Computed values

compound; symmetry; case; method; remark; result; measured
TaCr5N6; P-6m2; external pressure of 6 GPa; PBE; -; V/N 8.5 Å^3/atom; -
CaF2-type NiSi2; -; under uniaxial strain of -1.5% in the [110] direction; r2SCAN; -; "density of states N(E) averaged over approximately EF ± 0.2 eV 0.277 states/eV per atom; Fermi-surface average of vF 6.689 10⁵ m/s"; -
ordered Sc0.5Al0.5N; P4/mmm; -; GLLB-SC; -; calculated VBM–CBM gap 2.25 eV; -
K2Co2B2O7; P-31c; -; PBE+U; -; magnetization M 0.00 μB/atom; -
α-quartz SiO2; P3221; -; PBEsol+D3(BJ)-ATM; -; "lowest zone-center optical phonon frequency (negative if imaginary) 127.9 1/cm; mean clamped-ion dielectric constant 2.547; mean long-wavelength refractive index 1.596; refractive index difference ne − no 0.011"; electronic permittivity 2.4 (α-quartz), refractive index 1.553 (quartz, at 589.3 nm, 293 K), size of the birefringence 0.009 (quartz, amethyst quartz)
Pb2SnTiS6; Amm2; -; PBEsol; -; CBM effective mass 1.13 m_e; -
SiGe; I-4m2; -0.8% biaxial strain in the (001) plane; HSE06@PBE; -; calculated Eg^dir 1.163 eV; -
Sn3S4Se2; -; sheet, +1.5% biaxial strain in its plane; PBEsol; doubtful; conduction band minimum below the vacuum level 5.20 eV; -
Mo2CoNi; Pmmm; -; PBEsol; -; density of states N(E) averaged over approximately EF ± 0.2 eV 0.761 states/eV per atom; -
Ge2SSe; Pm; +2% biaxial strain in the (001) plane; HSE06@PBE; -; calculated VBM–CBM gap 1.68 eV; unstrained Ge2SSe (alloy, Pnma): band gap 1.38 eV (polarised absorption and photoreflectance)
CoCuAl3; P3m1; +1% (11-20) biaxial strain; PBEsol; -; "a-axis lattice constant 4.064 Å; lattice parameter c 4.945 Å; ρ_calc 4.815 g/cc; mean nearest-neighbour distance 2.423 Å; d_min(Al–first shell) 2.374 Å; distance from aluminum to the furthest atom in its first coordination sphere 3.109 Å"; -
SiC; Fmmm; -; PET-MAD-S 1.6 (machine-learned potential); -; V/N 11.4 Å^3/atom; SiC (24-layer polytype, R3m): volume 10.37 Å³/atom (diffraction)
wurtzite CdS; P63mc; -; PBE; doubtful; low-frequency dielectric constant 10.0; static permittivity 9.53 (300 K, for longitudinal acoustic mode)
KCs3BrICl2; P4/mmm; shear strain of +3% between the [001] and [100] directions; LDA; -; calculated VBM–CBM gap 3.91 eV; -
Zn2HfSnO6; R3; -; SevenNet-l3i5+D3(BJ) (machine-learned potential); -; V/N 11.6 Å^3/atom; -
Cd3InGaO6; R3m; -; PBEsol; -; "ρ_calc 6.491 g/cc; mean nearest-neighbour distance 2.143 Å; a-axis lattice constant 3.474 Å; lattice parameter c 45.36 Å; mean distance between the gallium site and the 6 closest atoms 2.182 Å"; -
AgCuSn2; Pmm2; -; LDA (VWN); -; "density of states N(E) averaged over approximately EF ± 0.2 eV 0.368 states/eV per atom; Fermi-surface average of vF 9.184 10⁵ m/s"; -
ordered Zr0.5Ti0.5Si2; C2/m; -1% (010) biaxial strain; TPSS; -; density of states N(E) averaged over approximately EF ± 0.4 eV 0.308 states/eV per atom; -
Ruddlesden-Popper Sr3Mo2O7; I4/mmm; +2% (001) biaxial strain; RPBE; -; V/N 14.5 Å^3/atom; -
ZrSiC2; Cm; -3% uniaxial strain along [001], other dimensions held; PBE; -; "mean nearest-neighbour distance 1.978 Å; d_min(Si–first shell) 1.791 Å; distance from silicon to the furthest atom in its first coordination sphere 2.012 Å"; -
B2 RuAl; Pm-3m; -; PBE; -; "density of states N(E) averaged over approximately EF ± 0.2 eV 0.814 states/eV per atom; Fermi-surface average of vF 5.449 10⁵ m/s; Hill shear modulus 106.3 GPa; Young's modulus E in the Hill approximation 271.6 GPa; C11 315.4 GPa; C12 147.0 GPa"; shear modulus 106 GPa (polycrystal, experimental column of Table 8), Young's modulus 267 GPa
Ga2Al3P2As3; R3m; +2% uniaxial strain along [1-100]; PBEsol; -; V/N 22.0 Å^3/atom; -
HfTiVN3; P-3m1; P-3m1 atomic arrangement with 33% mixed pairs; r²SCAN+rVV10; doubtful: it includes the strain energy of another functional's geometry; heat of formation -1.76 eV per atom; -
Ce2SnSiO8; I-4m2; +1% (110) biaxial strain; PBE; -; perpendicular strain ε⊥ along the (110) normal -1.362 %; -
Hf2TiNbO8; P1; -; PBEsol; -; magnetization M 0.08 μB/atom; -
InGaAsSb; Pmm2; (001) biaxial strain, ε∥ = +3%, ε⊥ = 0; PBEsol; -; lowest zone-center optical phonon frequency (negative if imaginary) 52.79 1/cm; -
Ti5CN4; R-3m; (11-20) biaxial strain, ε∥ = -3%, ε⊥ = 0; PBEsol; -; "mean nearest-neighbour distance 2.045 Å; d_min(C–first shell) 2.055 Å; distance from carbon to the furthest atom in its first coordination sphere 2.082 Å"; -
TiO2-II; Pbcn; -0.5% uniaxial strain along [001]; vdW-DF-C09; -; V/N 10.2 Å^3/atom; unstrained TiO2 (P42/mnm): volume 10.39 Å³/atom (300 K, diffraction)
NbSn3S8; -; sheet; WC; -; vacuum work function 5.94 eV; -
β-GaAlO3; -; -3% (001) biaxial strain; PBEsol; -; CBM effective mass 0.32 m_e; -
InAl3P2Sb2; R3m; -; PBEsol; -; hole conductivity effective mass (directional harmonic mean) 0.205 m_e; -
TiTaGe2Si2; F222; -0.75% uniaxial strain along [100]; PET-OMat-S (machine-learned potential); -; V/N 15.3 Å^3/atom; -